Calculated properties

NH4At (space group Imm2) by mBEEF -> calculated smallest direct gap 3.664 eV
TiSeTe (space group P3m1) by r2SCAN+rVV10 -> D(E) averaged from about 0.2 eV below to about 0.2 eV above EF 0.364 states/eV per atom, Fermi velocity averaged over the Fermi surface 3.308 10⁵ m/s
MnFeSe2 (space group P-4m2), on the lattice of MnFeS2 by N12-SX (remark: doubtful) -> maximum local spin moment 3.674 μB
CaClI (space group C2/m), uniaxially strained by -3% along [001] by MGGAC -> calculated smallest direct gap 5.264 eV
CaH2 (space group Fm-3m) by DFT (r2SCAN) -> V/N 13.3 Å^3/atom; vs measured: CaH2 (Pnma): volume = 12.23 Å³/atom (293 K, diffraction)
Na3LuF6 (space group R3) by PET-MAD-S 1.6+D3(BJ) (machine-learned potential) -> enthalpy of formation -3.58 eV atom⁻¹
NbRu5 (space group P-62m) by DFT (r2SCAN) (remark: without LO-TO splitting) -> highest Γ-point phonon frequency 227 cm⁻¹
ZnS (space group P3m1), [0001]–[1-100] shear strain: +5.4% by hybrid DFT (HSE06) -> calculated smallest direct gap 3.298 eV; vs measured: unstrained ZnS (zincblende, F-43m): band gap = 3.7 eV (300 K)
MgHgBeS3 (space group Imm2), (001) in-plane biaxial strain of -3% by PET-OMAD-S (machine-learned potential) -> V/N 19.6 Å^3/atom
TiZrSnC (space group P-6m2) by DFT-PBEsol -> D(E) averaged from about 0.2 eV below to about 0.2 eV above EF 0.439 states/eV per atom, polycrystalline shear modulus in the Voigt-Reuss-Hill approximation 94.18 GPa, aggregate Young's modulus Y (VRH) 231.3 GPa, second-order elastic constant C11 258.9 GPa, second-order elastic constant C12 69.83 GPa, second-order elastic constant C13 89.83 GPa
Sn2SiSe6 (space group R-3), cell parameters taken from Sn2GeSe6 by r2SCAN+D3(BJ) -> average nearest-neighbor distance 2.551 Å, average Si-site bond length (6 nearest neighbors) 2.506 Å
Al5As4Sb (space group I-4), uniaxially strained by +1.6% along [001] by PET-MAD-S 1.6 (machine-learned potential) -> average lattice thermal conductivity at 300 K 38.37 W/m-K, in-plane (⊥ c) lattice thermal conductivity at 300 K 38.74 W/m-K, lattice contribution to the c-axis thermal conductivity at 300 K 37.62 W/m-K, directionally averaged lattice thermal conductivity at 300 K without isotope scattering 38.82 W/m-K